NiW [No. 221], on the lattice of NiMn / PBEsol / electronic DOS in a window of about ±0.2 eV centered on the Fermi energy 1.219 states/eV per atom / avg. Fermi velocity vF 3.732 10⁵ m/s / largest local spin magnetic moment μ_spin 0.000 Bohr magnetons
Nb6MoCo [Pmmm] / LDA / electronic DOS in a window of about ±0.2 eV centered on the Fermi energy 0.795 states/eV per atom
V3NbRu2 [No. 123], on the lattice of V3NbFe2 / r²SCAN / electronic DOS in a window of about ±0.2 eV centered on the Fermi energy 1.035 states/eV per atom
NbW2AgAl5 [No. 5] / r2SCAN-L / electronic DOS in a window of about ±0.2 eV centered on the Fermi energy 0.531 states/eV per atom
Co2AlGe [No. 225] / WC / electronic DOS in a window of about ±0.2 eV centered on the Fermi energy 0.376 states/eV per atom / avg. Fermi velocity vF 5.003 10⁵ m/s / spin polarization ratio near the Fermi energy 42.10 % / largest local spin magnetic moment μ_spin 0.606 Bohr magnetons
Ni2AuAgIn4 [No. 10] / WC / electronic DOS in a window of about ±0.2 eV centered on the Fermi energy 0.426 states/eV per atom
V6NiBi2 [No. 189] / BEEF-vdW / electronic DOS in a window of about ±0.2 eV centered on the Fermi energy 1.196 states/eV per atom
MoPtSe3Te [Cm] / r2SCAN+D3(BJ) / electronic DOS in a window of about ±0.2 eV centered on the Fermi energy 0.689 states/eV per atom
vanadium [No. 229], +1.5% uniaxial strain along [111] / PBEsol / electronic DOS in a window of about ±0.2 eV centered on the Fermi energy 1.749 states/eV per atom / avg. Fermi velocity vF 4.031 10⁵ m/s / strain-induced change in total energy 0.115 meV/atom / longitudinal stress in uniaxial tension (+) or compression (−) 0.815 GPa
BaPbAsCl [No. 25], on the lattice of BaPbPCl / rVV10 / electronic DOS in a window of about ±0.2 eV centered on the Fermi energy 0.325 states/eV per atom
NbCr3Al2C2 [No. 156], -3% biaxial strain in the (0001) plane / PBEsol (remark: doubtful: the average over energy may be far from the value at the Fermi level itself, and can even change the other way) / electronic DOS in a window of about ±0.2 eV centered on the Fermi energy 0.676 states/eV per atom
TaV2MoO6 [No. 146], +0.8% biaxial strain in the (0001) plane / PBEsol+U (remark: doubtful) / electronic DOS in a window of about ±0.2 eV centered on the Fermi energy 0.210 states/eV per atom / spin polarization ratio near the Fermi energy -89.49 %
TeS [P63/mmc] / r²SCAN / electronic DOS in a window of about ±0.2 eV centered on the Fermi energy 0.603 states/eV per atom / avg. Fermi velocity vF 7.284 10⁵ m/s / ΔE relative to P1 405.6 meV/atom
Cr5Co3 [Cmmm] / mTASK (remark: doubtful) / electronic DOS in a window of about ±0.2 eV centered on the Fermi energy 0.606 states/eV per atom / spin polarization ratio near the Fermi energy 40.80 % / largest local spin magnetic moment μ_spin 3.069 Bohr magnetons
Ni5PbAs [No. 123] / HISS / electronic DOS in a window of about ±0.2 eV centered on the Fermi energy 0.373 states/eV per atom
HfWAg [P4/nmm], on the lattice of HfTaAg / r2SCAN-L / electronic DOS in a window of about ±0.2 eV centered on the Fermi energy 0.459 states/eV per atom
V4TiC5 [No. 166], +2% biaxial strain in the (0001) plane, other dimensions held / r2SCAN+D3(BJ) / electronic DOS in a window of about ±0.2 eV centered on the Fermi energy 0.394 states/eV per atom / strain-induced change in total energy 16.81 meV/atom / average in-plane stress (σxx + σyy)/2 (tensile > 0) 14.28 GPa
RbKSc2P2O [No. 107] / PBEsol / electronic DOS in a window of about ±0.2 eV centered on the Fermi energy 0.202 states/eV per atom
AgCu2In5 [No. 8], -2.4% biaxial strain in the (001) plane / LDA (remark: doubtful: the k-mesh, or the interpolation on it, may be too coarse) / electronic DOS in a window of about ±0.2 eV centered on the Fermi energy 0.346 states/eV per atom
La2Cd2Ge [Cmcm], -0.75% uniaxial strain along [100] / PBEsol / electronic DOS in a window of about ±0.2 eV centered on the Fermi energy 0.934 states/eV per atom / strain-induced change in total energy 0.391 meV/atom / longitudinal stress in uniaxial tension (+) or compression (−) -0.467 GPa
Ba2CuO2ClBr [No. 107] / r²SCAN / electronic DOS in a window of about ±0.2 eV centered on the Fermi energy 0.128 states/eV per atom
Zr2O [No. 164] / mBEEF / electronic DOS in a window of about ±0.2 eV centered on the Fermi energy 0.281 states/eV per atom / avg. Fermi velocity vF 5.788 10⁵ m/s
ordered Ge1.5Si1.5C2 [No. 160] / r²SCAN / electronic DOS in a window of about ±0.2 eV centered on the Fermi energy 0.204 states/eV per atom
Co2Pt7 [No. 162] / BLYP / electronic DOS in a window of about ±0.2 eV centered on the Fermi energy 1.183 states/eV per atom / spin polarization ratio near the Fermi energy -37.92 % / largest local spin magnetic moment μ_spin 1.986 Bohr magnetons
Ta4Fe3 [No. 191] / AM05 / electronic DOS in a window of about ±0.2 eV centered on the Fermi energy 0.861 states/eV per atom / spin polarization ratio near the Fermi energy -2.14 % / largest local spin magnetic moment μ_spin 1.526 Bohr magnetons
TaMo7 [P4/mmm], -1.6% uniaxial strain along [110] / LDA (remark: doubtful) / electronic DOS in a window of about ±0.2 eV centered on the Fermi energy 0.523 states/eV per atom
LaIrSbO6 [No. 149], -4.5% biaxial strain in the (0001) plane, other dimensions held / PBEsol / electronic DOS in a window of about ±0.2 eV centered on the Fermi energy 0.559 states/eV per atom / spin polarization ratio near the Fermi energy -78.26 % / largest local spin magnetic moment μ_spin 0.611 Bohr magnetons / strain-induced change in total energy 75.74 meV/atom / average in-plane stress (σxx + σyy)/2 (tensile > 0) -20.80 GPa
cesium cobalt trichloride [No. 194], +2.25% biaxial strain in the (0001) plane / LDA / electronic DOS in a window of about ±0.2 eV centered on the Fermi energy 0.950 states/eV per atom / spin polarization ratio near the Fermi energy -99.87 % / largest local spin magnetic moment μ_spin 2.390 Bohr magnetons [expt.: CsCoCl3 (P63/mmc): ordered moment 3.11 μB (for Co, extrapolated to 0 K, by neutron diffraction, on a single crystal)]
GaAlNBi [No. 31] / r2SCAN+D4 / electronic DOS in a window of about ±0.2 eV centered on the Fermi energy 0.280 states/eV per atom
platinum [No. 225], -2.4% uniaxial strain along [001] / HSE06 (remark: doubtful: the run may have ended in a false, metastable or unconverged electronic or spin state) / electronic DOS in a window of about ±0.2 eV centered on the Fermi energy 1.331 states/eV per atom / avg. Fermi velocity vF 5.612 10⁵ m/s
Co2IrAl4 [No. 166] / LAK / electronic DOS in a window of about ±0.2 eV centered on the Fermi energy 0.610 states/eV per atom
MgLuNi2P2 [No. 164] / PBEsol+U / electronic DOS in a window of about ±0.2 eV centered on the Fermi energy 0.436 states/eV per atom